{"compound": "Hf3N4", "space_group": "R-3m", "method": "DFT-r2SCAN", "remark": "doubtful", "length of lattice vector c [angstrom]": 25.24}
{"compound": "Cu3VS3Se", "space_group": "R3m", "system": "-0.75% uniaxial strain along [11-20]", "method": "DFT-r2SCAN", "length of lattice vector c [angstrom]": 9.245, "ρ_calc [g/cm3]": 4.345, "⟨dNN⟩ [angstrom]": 2.248, "distance from copper to the closest atom in its first coordination shell [angstrom]": 2.273, "largest Cu–ligand distance in the first coordination shell [angstrom]": 2.735, "mean ε_trans [%]": 0.205}
{"compound": "hexagonal Sb2Te", "space_group": "P-3m1", "system": "-0.75% biaxial strain in the (10-10) plane", "method": "r²SCAN+D3(BJ)", "length of lattice vector c [angstrom]": 17.63, "ρ_calc [g/cm3]": 6.534, "⟨dNN⟩ [angstrom]": 2.974, "distance from antimony to the closest atom in its first coordination shell [angstrom]": 2.906, "largest Sb–ligand distance in the first coordination shell [angstrom]": 3.161, "strain component in the direction normal to (10-10) [%]": 0.619, "observed": "unstrained Sb2Te (P-3m1): a = 4.272, c = 17.633 Å"}
{"compound": "Mg2SSe", "space_group": "P-4m2", "system": "+1.5% biaxial strain in the (100) plane", "method": "DFT-r2SCAN", "length of lattice vector c [angstrom]": 5.874, "ρ_calc [g/cm3]": 2.679, "⟨dNN⟩ [angstrom]": 2.500, "distance from sulfur to the closest atom in its first coordination shell [angstrom]": 2.475, "largest S–ligand distance in the first coordination shell [angstrom]": 2.490, "strain component in the direction normal to (100) [%]": -1.245}
{"compound": "SnB2TiO6", "space_group": "R-3", "system": "-0.8% biaxial strain in the (11-20) plane", "method": "DFT-r2SCAN", "length of lattice vector c [angstrom]": 15.94, "ρ_calc [g/cm3]": 4.288, "⟨dNN⟩ [angstrom]": 1.543, "distance from boron to the closest atom in its first coordination shell [angstrom]": 1.372, "largest B–ligand distance in the first coordination shell [angstrom]": 1.373, "strain component in the direction normal to (11-20) [%]": 0.497}
{"compound": "NbRuSi", "space_group": "P-6m2", "system": "+1% biaxial strain in the (10-10) plane", "method": "DFT-r2SCAN", "length of lattice vector c [angstrom]": 2.942, "ρ_calc [g/cm3]": 8.222, "⟨dNN⟩ [angstrom]": 2.542, "distance from ruthenium to the closest atom in its first coordination shell [angstrom]": 2.409, "largest Ru–ligand distance in the first coordination shell [angstrom]": 2.429, "strain component in the direction normal to (10-10) [%]": -0.796}
{"compound": "Li2AgAsS4", "space_group": "I-42m", "system": "+4.5% biaxial strain in the (100) plane", "method": "DFT-r2SCAN", "length of lattice vector c [angstrom]": 10.89, "ρ_calc [g/cm3]": 3.134, "⟨dNN⟩ [angstrom]": 2.306, "distance from arsenic to the closest atom in its first coordination shell [angstrom]": 2.192, "largest As–ligand distance in the first coordination shell [angstrom]": 2.192, "strain component in the direction normal to (100) [%]": -5.460}
{"compound": "TiVGe", "space_group": "I4/mmm", "system": "+0.5% uniaxial strain along [100]", "method": "DFT-r2SCAN", "length of lattice vector c [angstrom]": 13.91, "ρ_calc [g/cm3]": 6.335, "⟨dNN⟩ [angstrom]": 2.580, "distance from germanium to the closest atom in its first coordination shell [angstrom]": 2.597, "largest Ge–ligand distance in the first coordination shell [angstrom]": 2.633, "mean ε_trans [%]": -0.221}
{"compound": "Ge7Si3", "space_group": "R3m", "system": "+1.6% biaxial strain in the (11-20) plane", "method": "DFT-r2SCAN", "length of lattice vector c [angstrom]": 49.21, "ρ_calc [g/cm3]": 4.377, "⟨dNN⟩ [angstrom]": 2.424, "distance from germanium to the closest atom in its first coordination shell [angstrom]": 2.426, "largest Ge–ligand distance in the first coordination shell [angstrom]": 2.491, "strain component in the direction normal to (11-20) [%]": -0.607}
{"compound": "CuZn2GaTe4", "space_group": "I-42m", "system": "+1.6% biaxial strain in the (100) plane", "method": "DFT-HSE06", "length of lattice vector c [angstrom]": 12.35, "ρ_calc [g/cm3]": 5.592, "⟨dNN⟩ [angstrom]": 2.636, "distance from gallium to the closest atom in its first coordination shell [angstrom]": 2.654, "largest Ga–ligand distance in the first coordination shell [angstrom]": 2.654, "strain component in the direction normal to (100) [%]": -1.724}
{"compound": "rhombohedral Sb", "space_group": "R-3m", "system": "-3% biaxial strain in the (10-10) plane", "method": "DFT-r2SCAN", "length of lattice vector c [angstrom]": 11.27, "ρ_calc [g/cm3]": 6.637, "⟨dNN⟩ [angstrom]": 2.885, "distance from antimony to the closest atom in its first coordination shell [angstrom]": 2.885, "largest Sb–ligand distance in the first coordination shell [angstrom]": 3.398, "strain component in the direction normal to (10-10) [%]": 2.524, "observed": "unstrained Sb (R-3m): a = 4.31, c = 11.279 Å (powder, 298 K), density = 6.69 g/cm³ (300 K)"}
{"compound": "CdSnGe2O6", "space_group": "R3", "method": "r²SCAN+rVV10", "remark": "doubtful: two programs disagree under rVV10", "length of lattice vector c [angstrom]": 18.17, "mean distance d_avg of the 3 nearest atoms from the Cd site [angstrom]": 2.146}
{"compound": "CsKPdGe2", "space_group": "P-6m2", "system": "+1% biaxial strain in the (10-10) plane", "method": "DFT-HSE06", "length of lattice vector c [angstrom]": 7.003, "ρ_calc [g/cm3]": 3.191, "⟨dNN⟩ [angstrom]": 2.784, "distance from cesium to the closest atom in its first coordination shell [angstrom]": 3.469, "largest Cs–ligand distance in the first coordination shell [angstrom]": 3.487, "strain component in the direction normal to (10-10) [%]": -0.672}
{"compound": "Pd7In", "space_group": "I4/mmm", "system": "+1% uniaxial strain along [100]", "method": "DFT-r2SCAN", "length of lattice vector c [angstrom]": 15.84, "ρ_calc [g/cm3]": 11.56, "⟨dNN⟩ [angstrom]": 2.776, "distance from palladium to the closest atom in its first coordination shell [angstrom]": 2.767, "largest Pd–ligand distance in the first coordination shell [angstrom]": 2.821, "mean ε_trans [%]": -0.438}
{"compound": "RhPd5", "space_group": "P4/mmm", "system": "-1% biaxial strain in the (100) plane", "method": "DFT-r2SCAN", "length of lattice vector c [angstrom]": 11.53, "ρ_calc [g/cm3]": 12.04, "⟨dNN⟩ [angstrom]": 2.708, "distance from palladium to the closest atom in its first coordination shell [angstrom]": 2.690, "largest Pd–ligand distance in the first coordination shell [angstrom]": 2.786, "strain component in the direction normal to (100) [%]": 1.152}
{"compound": "Ga2MoWO8F2", "space_group": "P-4m2", "system": "-0.8% uniaxial strain along [100]", "method": "DFT-HSE06", "length of lattice vector c [angstrom]": 4.066, "ρ_calc [g/cm3]": 5.253, "⟨dNN⟩ [angstrom]": 1.801, "distance from fluorine to the closest atom in its first coordination shell [angstrom]": 1.917, "largest F–ligand distance in the first coordination shell [angstrom]": 2.149, "mean ε_trans [%]": 0.446}
{"compound": "tetragonal PbTiO3", "method": "DFT-r2SCAN", "remark": "doubtful: two programs disagree under PBEsol", "length of lattice vector c [angstrom]": 4.358, "observed": "a = 3.904, c = 4.151 Å (tetragonal)"}
{"compound": "LiIrBi2O6", "space_group": "R3", "system": "-2.4% biaxial strain in the (11-20) plane", "method": "DFT-r2SCAN", "length of lattice vector c [angstrom]": 13.61, "ρ_calc [g/cm3]": 9.665, "⟨dNN⟩ [angstrom]": 2.042, "distance from oxygen to the closest atom in its first coordination shell [angstrom]": 1.964, "largest O–ligand distance in the first coordination shell [angstrom]": 2.047, "strain component in the direction normal to (11-20) [%]": 1.859}
{"compound": "Ta2Se", "space_group": "P4/nmm", "system": "+1.6% uniaxial strain along [100]", "method": "r²SCAN+D3(BJ)", "length of lattice vector c [angstrom]": 9.876, "ρ_calc [g/cm3]": 12.99, "⟨dNN⟩ [angstrom]": 2.721, "distance from tantalum to the closest atom in its first coordination shell [angstrom]": 2.671, "largest Ta–ligand distance in the first coordination shell [angstrom]": 3.417, "mean ε_trans [%]": -0.510, "observed": "unstrained Ta2Se (P4/nmm): a = 3.375, c = 9.832 Å (diffraction)"}
{"compound": "3R-AgGaO2", "system": "-1.5% uniaxial strain along [1-100]", "method": "DFT-PBEsol", "length of lattice vector c [angstrom]": 18.59, "ρ_calc [g/cm3]": 7.344, "⟨dNN⟩ [angstrom]": 2.006, "distance from gallium to the closest atom in its first coordination shell [angstrom]": 1.979, "largest Ga–ligand distance in the first coordination shell [angstrom]": 2.000, "mean ε_trans [%]": 0.357, "observed": "unstrained AgGaO2 (3-layer polytype, R-3m): a = 2.991, c = 18.555 Å (powder XRD)"}
{"compound": "LaAu2ZnSn", "space_group": "F222", "method": "DFT-PBEsol", "length of lattice vector c [angstrom]": 12.07, "ρ_calc [g/cm3]": 10.87, "⟨dNN⟩ [angstrom]": 2.815, "mean Sn–neighbor distance (4 nearest neighbors) [angstrom]": 2.713}
{"compound": "CsK3Cu3Ag", "space_group": "Pmm2", "method": "DFT-r2SCAN", "remark": "doubtful: two programs disagree under PBEsol", "length of lattice vector c [angstrom]": 12.15}
{"compound": "ZrNi2P2", "space_group": "I4/mmm", "system": "+1% biaxial strain in the (100) plane", "method": "DFT-r2SCAN", "length of lattice vector c [angstrom]": 9.553, "ρ_calc [g/cm3]": 6.883, "⟨dNN⟩ [angstrom]": 2.349, "distance from nickel to the closest atom in its first coordination shell [angstrom]": 2.224, "largest Ni–ligand distance in the first coordination shell [angstrom]": 2.243, "strain component in the direction normal to (100) [%]": -0.753}
{"compound": "stishovite (SiO2)", "space_group": "P42/mnm", "system": "-3% uniaxial strain along [100]", "method": "DFT-r2SCAN", "length of lattice vector c [angstrom]": 2.684, "ρ_calc [g/cm3]": 4.327, "⟨dNN⟩ [angstrom]": 1.763, "distance from oxygen to the closest atom in its first coordination shell [angstrom]": 1.763, "largest O–ligand distance in the first coordination shell [angstrom]": 1.791, "mean ε_trans [%]": 0.812, "observed": "unstrained SiO2 (stishovite, P42/mnm): a = 4.18, c = 2.66 Å (298 K), density = 4.291 g/cm³"}
{"compound": "tetragonal SrTiO3", "space_group": "I4/mcm", "system": "+2% uniaxial strain along [100]", "method": "DFT-r2SCAN", "length of lattice vector c [angstrom]": 7.783, "ρ_calc [g/cm3]": 5.058, "⟨dNN⟩ [angstrom]": 2.109, "distance from strontium to the closest atom in its first coordination shell [angstrom]": 2.718, "largest Sr–ligand distance in the first coordination shell [angstrom]": 2.817, "mean ε_trans [%]": -0.440, "observed": "unstrained SrTiO3 (cubic, Pm-3m): density = 5.11 g/cm³; unstrained SrTiO3 (tetragonal, I4/mcm): a = 5.51, c = 7.798 Å (below 105 K)"}
{"compound": "GeSi8C", "space_group": "R3m", "system": "+0.5% biaxial strain in the (10-10) plane", "method": "DFT-r2SCAN", "length of lattice vector c [angstrom]": 46.16, "ρ_calc [g/cm3]": 2.768, "⟨dNN⟩ [angstrom]": 2.226, "distance from silicon to the closest atom in its first coordination shell [angstrom]": 1.916, "largest Si–ligand distance in the first coordination shell [angstrom]": 2.400, "strain component in the direction normal to (10-10) [%]": -0.300}
{"compound": "CsAgMgTe2", "space_group": "I-4m2", "system": "+1.5% uniaxial strain along [100]", "method": "DFT-r2SCAN", "length of lattice vector c [angstrom]": 15.91, "ρ_calc [g/cm3]": 5.045, "⟨dNN⟩ [angstrom]": 3.089, "distance from tellurium to the closest atom in its first coordination shell [angstrom]": 2.860, "largest Te–ligand distance in the first coordination shell [angstrom]": 2.874, "mean ε_trans [%]": -0.331}
{"compound": "Hf3Te2", "space_group": "I4/mmm", "system": "+3% uniaxial strain along [100]", "method": "r²SCAN+D3(BJ)", "length of lattice vector c [angstrom]": 18.11, "ρ_calc [g/cm3]": 10.54, "⟨dNN⟩ [angstrom]": 2.945, "distance from hafnium to the closest atom in its first coordination shell [angstrom]": 2.931, "largest Hf–ligand distance in the first coordination shell [angstrom]": 3.793, "mean ε_trans [%]": -0.995, "observed": "unstrained Hf3Te2 (I4/mmm): a = 3.684, c = 17.901 Å (cell quoted from ICSD entry 75936)"}
{"compound": "AgSc2AsSe2", "space_group": "I-4m2", "system": "+1% uniaxial strain along [100]", "method": "DFT-r2SCAN", "length of lattice vector c [angstrom]": 17.72, "ρ_calc [g/cm3]": 4.287, "⟨dNN⟩ [angstrom]": 2.601, "distance from arsenic to the closest atom in its first coordination shell [angstrom]": 2.638, "largest As–ligand distance in the first coordination shell [angstrom]": 2.641, "mean ε_trans [%]": -0.449}
{"compound": "Ba3SrGa4Si4", "space_group": "P-6m2", "system": "-2.25% uniaxial strain along [0001]", "method": "DFT-PBEsol", "length of lattice vector c [angstrom]": 4.835, "ρ_calc [g/cm3]": 4.961, "⟨dNN⟩ [angstrom]": 2.763, "mean ε_trans [%]": 0.410}
{"compound": "A-type La2O3", "system": "+2.4% biaxial strain in the (10-10) plane", "method": "DFT-r2SCAN", "length of lattice vector c [angstrom]": 6.268, "ρ_calc [g/cm3]": 6.465, "⟨dNN⟩ [angstrom]": 2.417, "distance from lanthanum to the closest atom in its first coordination shell [angstrom]": 2.365, "largest La–ligand distance in the first coordination shell [angstrom]": 2.817, "strain component in the direction normal to (10-10) [%]": -2.551, "observed": "La2O3 (P-3m1 lanthanum oxide): a = 3.937, c = 6.132 Å (powder XRD); unstrained La2O3 (hexagonal, P-3m1): density = 6.48 g/cm³ (X-ray cell dimensions)"}
{"compound": "K3InI4", "space_group": "I4/mmm", "system": "+1% uniaxial strain along [100]", "method": "DFT-r2SCAN", "length of lattice vector c [angstrom]": 14.14, "ρ_calc [g/cm3]": 3.455, "⟨dNN⟩ [angstrom]": 3.524, "distance from indium to the closest atom in its first coordination shell [angstrom]": 3.521, "largest In–ligand distance in the first coordination shell [angstrom]": 3.565, "mean ε_trans [%]": -0.101}